{"formula": "AgCd₂GaTe₄", "sg": "Pm, #6", "xc": "DFT-r2SCAN", "mean bond length between the Te site and its 4 nearest neighbours [Å]": 2.791}
{"formula": "Zr₂Hf₂Ge₃", "sg": "C2/m, #12", "xc": "PET-OMAD-S (machine-learned potential)", "G_H [GPa]": 42.02, "Hill-averaged Young's modulus [GPa]": 109.7, "isotropic Poisson ratio (VRH)": 0.306, "longitudinal acoustic velocity (polycrystalline average) [km s⁻¹]": 4.181, "polycrystalline transverse sound velocity [km s⁻¹]": 2.212, "Debye temperature Θ_D from the average sound velocity [K]": 267.1}
{"formula": "PtB (platinum monoboride)", "sg": "I4₁/amd, #141", "xc": "DFT-r2SCAN", "average volume per atom [Å^3/atom]": 10.9, "experimental value": "PtB (P63/mmc): volume 9.91 Å³/atom (diffraction)"}
{"formula": "Fe₄Co₃Ni", "sg": "Pmmm, #47", "xc": "PET-OMat-S (machine-learned potential)", "remark": "without LO-TO splitting", "highest optical phonon frequency at Γ [cm⁻¹]": 286}
{"formula": "delafossite PdCoO₂", "case": "applied [11̄00]–[0001] shear of +3%", "xc": "DFT-r2SCAN", "average DOS within approximately ±0.2 eV of the Fermi level [states/eV per atom]": 0.123, "strain energy per atom [meV/atom]": 1.762, "τ [GPa]": 1.842}
{"formula": "MoPd₉Au₂", "sg": "I4/mmm, #139", "xc": "MACE-MPA-0 (machine-learned potential)", "average volume per atom [Å^3/atom]": 15.8}
{"formula": "C₇H₁₀O₅", "sg": "P1, #1", "xc": "DFT-HSE06", "calculated direct gap E_g,dir [eV]": 6.666}
{"formula": "Al₂InAs₃", "sg": "Cmc2₁, #36", "case": "uniaxial strain ε = -1.5% along [001]", "xc": "DFT-HSE06", "lattice parameter a [Å]": 12.34, "lattice parameter b [Å]": 7.131, "cell parameter along the c axis [Å]": 6.640, "density [g/cm3]": 4.473, "average nearest-neighbor distance ⟨d_NN⟩ [Å]": 2.480, "distance from indium to the closest atom in its first coordination shell [Å]": 2.622}
{"formula": "RuPd2Au6", "sg": "Immm", "xc": "DFT-r2SCAN", "remark": "doubtful", "average DOS within approximately ±0.2 eV of the Fermi level [states/eV per atom]": 0.633, "largest atomic spin magnetic moment [Bohr magnetons]": 2.204}
{"formula": "monoclinic aluminum niobate", "sg": "C2/m, #12", "xc": "DFT-PBEsol", "average volume per atom [Å^3/atom]": 11.7}
{"formula": "CsPbI₃ (cesium lead iodide)", "sg": "Cmcm, #63", "xc": "DFT-r2SCAN", "polycrystalline transverse sound velocity [km s⁻¹]": 1.127, "Debye temperature Θ_D from the average sound velocity [K]": 104.0}
{"formula": "NiRhF₆", "sg": "P3̄1c, #163", "xc": "DFT-r2SCAN", "density [g/cm3]": 5.011, "average nearest-neighbor distance ⟨d_NN⟩ [Å]": 1.937, "lattice parameter a [Å]": 4.817, "cell parameter along the c axis [Å]": 9.088, "mean bond length between the Ni site and its 6 nearest neighbours [Å]": 1.970}
{"formula": "Ni₅Cu₂Au₂", "sg": "Immm, #71", "case": "+2% biaxial strain parallel to (001), zero out-of-plane strain", "xc": "DFT-PBEsol", "average nearest-neighbor distance ⟨d_NN⟩ [Å]": 2.501, "distance from nickel to the closest atom in its first coordination shell [Å]": 2.467, "maximum first-shell Ni–neighbour separation r_max [Å]": 2.702}
{"formula": "RhCo", "sg": "R3̄m, #166", "xc": "DFT-PBEsol", "density [g/cm3]": 11.00, "average nearest-neighbor distance ⟨d_NN⟩ [Å]": 2.567, "lattice parameter a [Å]": 2.604, "cell parameter along the c axis [Å]": 12.48, "min. NN distance for Rh [Å]": 2.567}
{"formula": "Pb₃S₂Se", "sg": "P6₃/mmc, #194", "xc": "DFT-PBEsol", "calculated direct gap E_g,dir [eV]": 1.180}
{"formula": "BaAs₂O₆", "sg": "C2/c, #15", "case": "uniaxial strain ε = +1.5% along [001]", "xc": "DFT-r2SCAN", "electron effective mass m* [m₀]": 0.51}
{"formula": "RhPdIn2", "sg": "Fm-3m", "xc": "HISS", "calculated E_g [eV]": 0.00}
{"formula": "PdGeS₂Se", "sg": "C2/m, #12", "xc": "DFT (LDA)", "electron effective mass m* [m₀]": 0.36}
{"formula": "Ba₂SrMgTe₄", "sg": "P2/m, #10", "xc": "DFT-r2SCAN", "heat of formation [eV/atom]": -1.74}
{"formula": "Ba₃Sr₅Ti₈O₂₄", "sg": "P4/mmm, #123", "case": "(110) plane strained biaxially by +1.5%", "xc": "DFT-r2SCAN", "lattice parameter a [Å]": 7.920, "cell parameter along the c axis [Å]": 8.008, "density [g/cm3]": 5.347, "average nearest-neighbor distance ⟨d_NN⟩ [Å]": 2.117, "distance from strontium to the closest atom in its first coordination shell [Å]": 2.736, "maximum first-shell Sr–neighbour separation r_max [Å]": 2.863}
{"formula": "Cs3MnO4", "sg": "I-42m", "xc": "DFT-HSE06", "magnetization M [μB/atom]": 0.25}
{"formula": "monoclinic carbon tetrabromide", "sg": "C2/c, #15", "case": "external pressure of 2 GPa", "xc": "HSE06+D3(BJ)", "remark": "without LO-TO splitting", "highest optical phonon frequency at Γ [cm⁻¹]": 706}
{"formula": "Y₃TaO₇", "sg": "Cmcm, #63", "case": "applied [001]–[100] shear of +6.75%", "xc": "evGW0@r2SCAN", "calculated direct gap E_g,dir [eV]": 5.677}
{"formula": "La₃Se₄", "sg": "R3̄m, #166", "xc": "optB88-vdW", "average DOS within approximately ±0.2 eV of the Fermi level [states/eV per atom]": 0.368}
{"formula": "Sc3CuPt", "sg": "P2/m", "xc": "DFT-HSE06", "average volume per atom [Å^3/atom]": 20.3}
{"formula": "Ta₃W₂Mo₃", "sg": "Imm2, #44", "case": "(010) plane strained biaxially by +0.5%", "xc": "DFT-r2SCAN", "maximum first-shell W–neighbour separation r_max [Å]": 3.218, "lattice strain Δd/d_0 of the (010) planes [%]": -0.514}
{"formula": "AlB2-type HfB2", "sg": "P6/mmm", "case": "+3% uniaxial strain along [0001], other dimensions held", "xc": "DFT-r2SCAN", "remark": "without LO-TO splitting", "highest optical phonon frequency at Γ [cm⁻¹]": 815}
{"formula": "MoCo₄Al₅", "sg": "P4/mmm, #123", "xc": "DFT-PBEsol", "heat of formation [eV/atom]": -0.51}
{"formula": "Cu₂In₂SnSb", "sg": "R3m, #160", "case": "using the Au₂In₂SnSb cell parameters", "xc": "DFT (LDA)", "remark": "doubtful", "average DOS within approximately ±0.2 eV of the Fermi level [states/eV per atom]": 0.378}
{"formula": "Ba₂AlSnP", "sg": "P2₁/m, #11", "xc": "DFT-HSE06", "calculated E_g [eV]": 0.48}
{"formula": "C₇H₆N₄Te", "sg": "P1̄, #2", "xc": "HSE06+D3(BJ)", "calculated direct gap E_g,dir [eV]": 2.293}
{"formula": "MgRh₄CoGa₂", "sg": "P4/mmm, #123", "xc": "HISS", "calculated E_g [eV]": 0.00}